Simulation summary

Hg(IO3)2 (P21) / r2SCAN+rVV10 / V/N: 15.5 Å³ per atom; vs experiment: volume = 15.78 Å³/atom (diffraction)
1T-Nb₂CS₂ (P3̄m1, trigonal) / vdW-DF-cx / density ρ: 5.53 g cm⁻³ / decomposition energy (negative if stable): 8 meV atom⁻¹ / density of states at the Fermi energy: 0.26 per eV per atom